Computed values

According to r2SCAN0, columbite CaNb2O6 (remark: of the electrons alone, at long wavelengths) has a refractive index of 1.98 and a Δn of 0.0897. As measured, it has a refractive index of 2.07 (along a, alpha index).
At the LDA level, green phase BaGd2CuO5 (remark: of the electrons alone, at long wavelengths) shows a refractive index of 3.03 and a Δn of 1.02.
According to PBE, rock salt RbI [Fm-3m] (remark: of the electrons alone, at long wavelengths) has a refractive index of 1.65 and a Δn of 0.000. In experiments on it, the refractive index is 1.6474 (at 589.3 nm).
At the B3LYP level, rock-salt BaS [Fm-3m] (remark: of the electrons alone, at long wavelengths) shows a refractive index of 2.04 and a Δn of 0.000. In the lab, BaS (Fm-3m) shows a refractive index of 2.15 (at 589 nm).
At the HSE06+D3 level, strontiofluorite (SrF2) (remark: of the electrons alone, at long wavelengths) shows a refractive index of 1.45 and a Δn of 0.000. In experiments on SrF2 (Fm-3m), the refractive index is 1.442 (at 589 nm, 298 K).
At the PBE0 level, chalcopyrite CdSnP2 [I-42d] (remark: of the electrons alone, at long wavelengths) shows a refractive index of 3.07 and a Δn of 0.0353. In experiments on it, the refractive index is 3.1 (chalcopyrite, at 1600 nm).
At the r2SCAN level, 6H-perovskite Ba3MgSb2O9 (at the r2SCAN+D4 geometry) (remark: of the electrons alone, at long wavelengths) shows a refractive index of 1.92 and a Δn of 0.0285.
At the PBE+D3 level, double perovskite Ba2MgWO6 [Fm-3m] (remark: of the electrons alone, at long wavelengths) shows a refractive index of 2.13 and a Δn of 0.000.
At the revPBE level, chalcopyrite ZnSnP2 [I-42d] (remark: of the electrons alone, at long wavelengths) shows a refractive index of 3.52 and a Δn of 0.0124.
At the r2SCAN level, fluorite-type SrCl2 [Fm-3m] (at the r2SCAN+D4 geometry) (remark: of the electrons alone, at long wavelengths) shows a refractive index of 1.67 and a Δn of 0.000. When it is measured, the refractive index is 1.65 (at 589 nm).
At the r2SCAN level, BaSi2O5 [Pnma] (at the r2SCAN+D4 geometry) (remark: of the electrons alone, at long wavelengths) shows a refractive index of 1.63 and a Δn of 0.0288. Experimentally, it has a refractive index of 1.617 (sanbornite (β, orthorhombic), at 589 nm, single value for biaxial crystal).
According to B3LYP, hexagonal LiIO3 (remark: of the electrons alone, at long wavelengths) has a refractive index of 1.76 and a Δn of 0.132. In experiments on LiIO3 (P63), the refractive index is 1.86 (single crystal) and the size of the birefringence is 0.15 (α, single crystal, approximate, no - ne).
At the PBE+D3 level, diamond cubic Si [Fd-3m] (remark: of the electrons alone, at long wavelengths) shows a refractive index of 3.59 and a Δn of 0.000. In the lab, it shows a refractive index of 3.44 (infrared).
According to B3LYP, Ba3V4O13 [C2/c] (remark: it relaxed far from the starting structure; of the electrons alone, at long wavelengths) has a refractive index of 1.76 and a Δn of 0.0419.
According to r2SCAN+rVV10 with independent particles and r2SCAN+rVV10's gap, at long wavelengths, CsCl-type CsI [Pm-3m] (r2SCAN+rVV10 optimized structure) has a refractive index of 1.87 and a Δn of 0.000. In the lab, CsI (Pm-3m) shows a refractive index of 1.8 (298 K, unactivated).
At the r2SCAN level, CaSi2B2O8 [Pnma] (remark: of the electrons alone, at long wavelengths) shows a refractive index of 1.64 and a Δn of 0.00449. Experiment gives CaSi2B2O8 (Pnma) a refractive index of 1.633 (danburite, at 589 nm) and a size of the birefringence of 0.006 (danburite, single crystal, at 589 nm).
At the PBEsol level, LiMnPO4 [Pnma] (remark: of the electrons alone, at long wavelengths) shows a refractive index of 1.85 and a Δn of 0.0574. When it is measured, the refractive index is 1.673 (lithiophilite, olivine type, at 589 nm, middle principal value, natural mineral) and the size of the birefringence is 0.01 (lithiophilite, single crystal, at 589 nm).
According to revPBE+D3, barite-type SrSO4 (remark: of the electrons alone, at long wavelengths) has a refractive index of 1.67 and a Δn of 0.0114. As measured, it has a refractive index of 1.622 (celestine) and a size of the birefringence of 0.009 (celestine, at 589 nm, gamma minus alpha).
According to BLYP, MgGa2S4 [C2/c] (remark: of the electrons alone, at long wavelengths) has a refractive index of 2.36 and a Δn of 0.126.
At the r2SCAN with spin-orbit coupling, by independent particles and with the shift to HSE06's gap, at 589 nm level, rock salt CsF [Fm-3m] (at the r2SCAN geometry) shows a refractive index of 1.53 and a Δn of 0.000. In experiments on it, the refractive index is 1.484 (at 589 nm).
According to PBE+U, BaMnO3 [P63mc] (remark: of the electrons alone, at long wavelengths) has a refractive index of 2.25 and a Δn of 0.546.
According to r2SCAN, cubic PbF2 (r2SCAN+rVV10 optimized structure) (remark: of the electrons alone, at long wavelengths) has a refractive index of 1.79 and a Δn of 0.000. Experimentally, PbF2 (Fm-3m) has a refractive index of 1.8155 (β, at 404.656 nm, 291.65 K).
At the HSE06+D3 level, ilmenite NiTiO3 (remark: D3 may have made this false; of the electrons alone, at long wavelengths) shows a refractive index of 2.26 and a Δn of 0.145.
According to r2SCAN+rVV10 with independent particles and r2SCAN+rVV10's gap, at 589 nm, rock-salt NaBr [Fm-3m] (on the r2SCAN+rVV10 structure) has a refractive index of 1.75 and a Δn of 0.000. Experimentally, it has a refractive index of 1.6412 (at 589.3 nm).
At the r2SCAN with spin-orbit coupling, by independent particles and with the shift to HSE06's gap, at long wavelengths level, inverse perovskite LiBaF3 (at the r2SCAN geometry) shows a refractive index of 1.56 and a Δn of 0.000. When it is measured, the refractive index is 1.544 (powder, at 589 nm, grain immersion).
According to PBE+D3, Li2GeO3 [Cmc21] (remark: of the electrons alone, at long wavelengths) has a refractive index of 1.75 and a Δn of 0.0479. In experiments on it, the refractive index is 1.7 (at 589 nm).
According to r2SCAN+D3, Mg3(BO3)2 [Pnnm] (remark: of the electrons alone, at long wavelengths) has a refractive index of 1.66 and a Δn of 0.0189. Experimentally, Mg3(BO3)2 (Pnnm) has a refractive index of 1.673 (at 589 nm, greatest principal value, optical mineralogy).
According to r2SCAN+D3, Ba(N3)2 [P21/m] (remark: of the electrons alone, at long wavelengths) has a refractive index of 1.72 and a Δn of 0.313.
According to HSE06, TbMnO3 [Pnma] (on the r2SCAN+U structure) (remark: on the structure from r²SCAN+U, of the electrons alone, at long wavelengths) has a refractive index of 2.23 and a Δn of 0.0853.
According to HSE06, B1 NaCl (at the r2SCAN geometry) (remark: on the structure from r²SCAN, of the electrons alone, at long wavelengths) has a refractive index of 1.55 and a Δn of 0.000. As measured, NaCl (Fm-3m) has a refractive index of 1.5442 (at 589 nm, 293 K).
According to r2SCAN, wakefieldite (YVO4) (at the r2SCAN+D4 geometry) (remark: of the electrons alone, at long wavelengths) has a refractive index of 1.99 and a Δn of 0.188. When it is measured, the refractive index is 1.98 (zircon type, at 589 nm, synthetic) and the size of the birefringence is 0.2225 (single crystal, at 633 nm, 298 K).
According to r2SCAN with independent particles and r2SCAN's gap, at long wavelengths, CaWO4 [I41/a] (at the r2SCAN geometry) has a refractive index of 2.06 and a Δn of 0.0484. Experimentally, it has a refractive index of 1.92 (tetragonal, anisotropic) and a size of the birefringence of 0.016 (scheelite, at 589 nm, natural).